Calculated properties

Crystal	Symmetry	System	Method	Remark	Result	measured
Cd3Te2S	P3m1, #156	indium replacing cadmium (In(Cd))	the study of a defect (r²SCAN+rVV10, against HSE06's band edges)	-	defect's formation energy in mid-gap, under the growth that favours it -0.28 eV	-
K2Ti4O9	C2/m	-	TASK	-	calculated band gap 3.97 eV	band gap = 3.54 eV (optical absorption edge)
AgPt5Se8 (silver platinum selenide)	F-43m, #216	(100) surface	r²SCAN	-	surface energy 0.60 J/m²	-
Pd-Ag-Hg compound Pd6AgHg5	P2/m, #10	(001) surface	r²SCAN	on (001), next to Pd	barrier to splitting adsorbed H2S in r2SCAN 0.41 eV; energy of H2S's fragments side by side in r2SCAN -0.79 eV; transition-state energy for splitting H2S in r2SCAN -0.076 eV	-
Ag2O3 (silver oxide)	Fdd2, #43	-	HSE	the crystal is unstable	energy to give off O2 -1.57 eV per molecule	-
Ba15SrSn8Te24	P1	-	HSEsol	-	volume 39.1 Å³ per atom	-
Ti-V-Mo compound Ti2VMo2	R-3m, #166	-	r²SCAN	-	density 7.30 g/cm³; energy above competing phases 41 meV/atom; cohesive energy 5.13 eV/atom; states at Fermi level 1.10 per eV per atom	-
V-Mo compound V2Mo13	P-1, #2	(1-10) surface	r²SCAN	-	surface energy 3.19 J/m²	-
Sc2Se2S	C2/m	-	r²SCAN+rVV10	-	density 4.08 g/cm³; energy above competing phases 7 meV/atom; cohesive energy 5.43 eV/atom	-
Hf-Zr-Ga compound Hf3Zr2Ga3	P6_3/mcm, #193	-	r²SCAN	-	formation energy -0.53 eV per atom	-
τ-Zr(HPO4)2	-	-	HSE	-	calculated least direct gap 6.44 eV	-
Ca3Sn2O7 (calcium tin oxide)	Cmc2_1, #36	-	HSE	-	calculated least direct gap 4.48 eV	-
Ba5Au2O8 (barium gold oxide)	I4/mmm, #139	-	r²SCAN	-	density 7.62 g/cm³; energy above competing phases -21 meV/atom; cohesive energy 4.75 eV/atom	-
Mg2CdSe3	Cc	-	r²SCAN+rVV10	-	formation energy -1.21 eV per atom	-
NaAuTe	P63/mmc	-	HSEsol	-	magnetic moment 0.00 μB per atom	-
GeSiTe3	P2_1/c, #14	-	r²SCAN	-	formation energy -0.03 eV per atom	-